SrCd2P2 (P-3m1) was studied in HSE06@PBE, where its calculated smallest direct gap equals 1.553 eV. Experiment gives it a band gap of 1.29 eV (a direct gap, at 298 K, by photoluminescence, on a powder).

trigonal LaAu2AgGa2 (P-3m1, no. 164) was studied in DFT-PBEsol, where its density of states within about 0.2 eV of the Fermi level equals 0.515 states/eV per atom.

Within rev-vdW-DF2, monoclinic Sn3Ge5Se8 (Cm, no. 8) (Cm ordering, 75% unlike pairs) is found to have a volume of 25 Å³/atom.

rhombohedral Bi3Se4 (R-3m, no. 166) was studied in rev-vdW-DF2, where its volume equals 29 Å³/atom. As measured, it has a volume of 29.67 Å³/atom (diffraction).